Simulation summary

At the LAK level, Ag2O3 in Fdd2 (-2% biaxial strain in the (100) plane) shows a calculated smallest direct gap of 0.968 eV. At the MACE-MPA-0 (machine-learned potential) level, Pb3Se4 in Pbam shows a shear modulus (Hill average) of 8.02 GPa, a Young's modulus (Hill average) of 20.58 GPa, a Poisson's ratio (Hill average) of 0.283, a longitudinal speed of sound in a polycrystal of 1.945 km/s, a transverse speed of sound in a polycrystal of 1.069 km/s and an elastic Debye temperature of 112.1 K. According to PBEsol, hafnium manganese gallium carbide (HfMnGaC) in P-6m2 (magnetic ordering: ferromagnetic) has a formation energy of -0.43 eV/atom. According to LDA, InRhF6 in R-3 has a volume of 12.0 Å³/atom. According to GW (G0W0 from HSE06), Hf2TeSe6 in P-31m has a calculated smallest direct gap of 2.400 eV. According to HSE06, Fe3Pd4 in C2/m has a calculated band gap of 0.00 eV. At the PBEsol level, titanium bismuth phosphide (Ti6Bi2P) in P-62m shows a formation energy of -0.57 eV/atom. According to rVV10, C16H22Br6F2As2Sn in P-1 (remark: doubtful) has a hole mass (harmonic mean over directions) of 2.933 m_e. According to r2SCAN+D3(BJ), ordered WVS2.5Te1.5 in Pm ((100) plane strained biaxially by -1.5%) has a volume of 20.2 Å³/atom. According to PET-OMat-S+D3(BJ) (machine-learned potential), strontium oxide (SrO) in P6_3/mmc ((11-20) plane strained biaxially by -1%) has a volume of 16.7 Å³/atom. Experimentally, unstrained SrO (Fm-3m) has a volume of 17.19 Å³/atom (298 K, diffraction). According to SevenNet-0 (machine-learned potential), lead cadmium sulfide (Pb2CdS3) in I4/mmm ((110) plane strained biaxially by +0.5%) has an energy relative to the unstrained cell of 0.360 meV/atom and a mean in-plane stress, positive in tension of 0.449 GPa. At the PET-OMat-S (machine-learned potential) level, the Zr-Pt-Ag compound ZrPt6Ag in P4/mmm ((001) plane strained biaxially by -2.4%) shows an energy relative to the unstrained cell of 12.67 meV/atom and a mean in-plane stress, positive in tension of -5.434 GPa. According to rVV10, the Ru-Co-Ni-Al compound Ru4Co2NiAl7 in C2/m has a density of states within about 0.4 eV of the Fermi level of 0.451 states/eV per atom. According to HSE06, iron gallium nitride (Fe3GaN) in Cmcm ((001) plane strained biaxially by +0.5%) (remark: doubtful) has a volume of 12.3 Å³/atom. At the r2SCAN level, barium lead tin oxide (BaPbSn2O6) in R32 shows a mean electron effective mass of 0.37 m_e. At the PET-OMat-S (machine-learned potential) level, PbZn5Se4Te2 in P3m1 shows a formation energy of -0.54 eV/atom. According to r2SCAN, the Ra-Cr-Bi compound RaCr2Bi2 in I4/mmm has a lattice constant a of 4.878 Å, a lattice constant c of 12.72 Å, a density of 8.207 g/cm³, a mean distance to the nearest neighbour of 3.043 Å, a shortest distance from Ra to its first shell of neighbours of 3.857 Å and a longest distance from Ra to its first shell of neighbours of 4.008 Å. According to PBEsol, ordered CdAl1.5Ga0.5Te4 in C2 has a volume of 31.7 Å³/atom. At the PBEsol level, SrTiN2O8 in C2/c ((100) plane strained biaxially by -1.2%) (remark: doubtful) shows a mean electron effective mass of 3.34 m_e. According to HSE06, silver aluminum titanium selenide (AgAlTiSe4) in I-4 has a volume of 26.7 Å³/atom. According to r2SCAN, the Cr-Rh compound Cr2Rh3 in I4/mmm ([110], [001] shear strain component = +6.75%) has a density of states within about 0.2 eV of the Fermi level of 0.936 states/eV per atom, an energy relative to the unstrained cell of 30.27 meV/atom and a shear stress of 10.84 GPa. According to HSE06+D3, C20H16Br2 in P-1 (at 3 GPa) has a mean electron effective mass of 1.30 m_e. At the SevenNet-0 (machine-learned potential) level, iron chromium tin oxide (FeCr2SnO6) in R3 shows an elastic constant C44 of 57.48 GPa, a Poisson's ratio (Hill average) of 0.357, a longitudinal speed of sound in a polycrystal of 6.654 km/s, a transverse speed of sound in a polycrystal of 3.141 km/s and an elastic Debye temperature of 470.1 K. According to M11-L, Sc5Sb4Se in I4/m ([100] axis strained uniaxially by +0.75%) has a calculated band gap of 0.00 eV. At the r2SCAN level, ZrTaV4 in Cm shows a volume of 15.7 Å³/atom. At the PBEsol level, the Pt-Pd compound Pt2Pd5 in C2/m ((001) plane strained biaxially by +2%) shows a calculated band gap of 0.00 eV. At the r2SCAN0 level, β-TaNO ([001], [010] shear strain component = +1.5%) shows a calculated band gap of 4.19 eV. Experimentally, unstrained TaNO (P21/c) has a band gap of 2.5 eV (approximate value). At the HSE06 level, the W-Nb-Pt compound W3Nb3Pt2 in Pmm2 shows an elastic Debye temperature of 345.9 K. According to HSEsol, CuIn3Bi3 in Fmm2 has a density of states within about 0.2 eV of the Fermi level of 0.411 states/eV per atom. At the PET-OMat-S (machine-learned potential) level, the Ir-Ag-Au compound Ir8AgAu in P2/m shows a bulk modulus of 258 GPa. According to MACE-MPA-0 (machine-learned potential), the Ni-Ag-Cu-In compound NiAg2CuIn2 in P3m1 has a volume of 17.0 Å³/atom. At the PBEsol level, Bi2Ge2O7 in Fd-3m (+2.4% strain along [001], no Poisson relaxation) shows a calculated smallest direct gap of 2.677 eV.